First-principles data

In the lab, unstrained Ba3In2O6 (tetragonal, I4/mmm) shows a band gap of 2.8 eV (powder). We ran M08-SO on Ba$_{3}$In$_{2}$O$_{6}$ [I4/mmm] (ε$_{biax}$ = +2% in the (110) plane) and found that its theoretical energy gap is 4.30 eV.